1. MgZn3S4 (space group No. 115), constrained to the CdZn3S4 lattice: r2SCAN calculated smallest direct gap 2.812 eV [experiment: Zn0.75Mg0.25S (alloy, P63mc): band gap 3.95 eV (film, 300 K, optical transmission)]
2. Hf2O (space group P-3m1), on the lattice of Ti2O: HISS density of states within about 0.2 eV of the Fermi level 0.147 states/eV per atom
3. RbKNb2O6 (space group No. 160): PBEsol (remark: without LO-TO splitting) highest zone-center phonon frequency 869 cm⁻¹
4. Ti3C2N (space group No. 164), uniaxial ε_[1-100] = +2.4%, ε⊥ = 0: r2SCAN lowest optical phonon at the zone centre (negative if imaginary) 167.6 cm⁻¹
5. K2ScSbTeS3 (space group No. 6): PBEsol (remark: doubtful) mean electron effective mass 0.41 electron masses
6. TiN (space group No. 194), starting model isostructural with NiAs: HSEsol calculated band gap 0.00 eV [experiment: TiN (rock-salt (B1), Fm-3m): band gap 0 eV (a metal, no gap)]
7. CsKHgO2 (space group No. 107): PBEsol elastic constant C13 26.81 GPa, elastic constant C33 61.46 GPa, elastic constant C44 7.74 GPa, Poisson's ratio (Hill average) 0.339, longitudinal speed of sound in a polycrystal 2.687 km/s, transverse speed of sound in a polycrystal 1.327 km/s
8. cubic spinel ZnIn2O4: PBEsol formation energy -1.57 eV per atom
9. CaFeOS (space group No. 36): r2SCAN0 largest spin moment on one atom 3.334 μB
10. NaTlSe2 (space group R3m): HSE06 calculated smallest direct gap 0.698 eV
11. Ir6Zn3ZrAl2 (space group No. 71), under biaxial strain of +1.5% in the (100) plane, other dimensions fixed: HSE06 density of states within about 0.4 eV of the Fermi level 0.181 states/eV per atom, energy relative to the unstrained cell 10.52 meV/atom, mean in-plane stress, positive in tension 7.631 GPa
12. GeSn (space group No. 51): MS0 volume 28.8 Å³ per atom
13. anhydrous copper nitroprusside (FeCuC5N6O), biaxially strained by -2.4% in the (001) plane: WC largest spin moment on one atom 0.621 μB
14. NbAuPd (space group No. 67): HISS density of states within about 0.2 eV of the Fermi level 0.413 states/eV per atom
15. ZrSi2 (space group P6/mmm): mBEEF volume 16.2 Å³ per atom [experiment: ZrSi2 (Cmcm): volume 16.71 Å³/atom (diffraction)]
16. Fe6Co4NiPd (space group No. 12): EAM (force field) (remark: doubtful: it relaxed to a cell whose proportions differ from the given one's by over 8%; without LO-TO splitting) highest zone-center phonon frequency 323 cm⁻¹
17. pyrite-type RuS2 (space group Pa-3), at 3 GPa: PBEsol shear modulus (Hill average) 136.1 GPa, Young's modulus (Hill average) 336.2 GPa, elastic constant C11 471.5 GPa, elastic constant C12 81.63 GPa, elastic constant C44 106.7 GPa
18. AuTeH (space group P-1): rVV10 bulk modulus 21 GPa
19. MoGe (space group No. 198): AM05 volume 15.0 Å³ per atom
20. In2GaP2Sb (space group No. 119), pressure: 0.5 GPa: PBEsol (remark: without LO-TO splitting) highest zone-center phonon frequency 312 cm⁻¹
21. B4P3Sb (space group Amm2), +1.5% uniaxial strain along [100], other dimensions held: r2SCAN calculated band gap 0.70 eV
22. Zr2GeC (space group No. 166): PET-MAD-S 1.6 (machine-learned potential) shear modulus (Hill average) 61.29 GPa, Young's modulus (Hill average) 161.9 GPa, elastic constant C11 256.7 GPa, elastic constant C12 84.81 GPa, elastic constant C13 123.5 GPa, elastic constant C33 182.4 GPa
23. Sc3Cu2In (space group P4/mmm): r2SCAN calculated band gap 0.00 eV
24. MoB2 (space group No. 59): BEEF-vdW density of states within about 0.2 eV of the Fermi level 0.208 states/eV per atom, shear modulus (Hill average) 212.0 GPa, Young's modulus (Hill average) 508.6 GPa, Poisson's ratio (Hill average) 0.199, longitudinal speed of sound in a polycrystal 9.120 km/s, transverse speed of sound in a polycrystal 5.588 km/s [experiment: MoB2 (phase not stated): Young's modulus 569 GPa]
25. MnIr2Al (space group No. 225), constrained to the MnCo2Al lattice: HISS density of states within about 0.2 eV of the Fermi level 0.239 states/eV per atom, spin polarisation near the Fermi level 35.38 %, largest spin moment on one atom 4.220 μB
26. MgHgSn2As4 (space group No. 82): PET-OMat-S (machine-learned potential) elastic constant C44 28.84 GPa, Poisson's ratio (Hill average) 0.294, longitudinal speed of sound in a polycrystal 3.671 km/s, transverse speed of sound in a polycrystal 1.981 km/s, elastic Debye temperature 213.8 K
27. InSbSSe2 (space group No. 156), +4.5% shear, axes [11-20] and [1-100]: HSE06+D3(BJ) lowest optical phonon at the zone centre (negative if imaginary) 39.44 cm⁻¹
28. Mg2La2Ag3AuAl2 (space group C2): SevenNet-0 (machine-learned potential) (remark: without LO-TO splitting) highest zone-center phonon frequency 246 cm⁻¹
29. Sc2InAl2N5 (space group No. 12), biaxially strained by +1% in the (001) plane: HSE06 calculated smallest direct gap 3.187 eV
30. InNiSn (space group F-43m): r2SCAN density of states within about 0.2 eV of the Fermi level 0.343 states/eV per atom, mean Fermi velocity 9.975 10⁵ m/s, Drude plasma energy (mean over directions) 6.915 eV, resistivity times mean free path, ρλ (mean over directions) 10.84 10⁻¹⁶ Ω m²
31. KNaCdSn (space group No. 216): PET-MAD-S 1.6 (machine-learned potential) volume 27.0 Å³ per atom
32. MgRh2In (space group No. 123): HSE06 elastic Debye temperature 396.0 K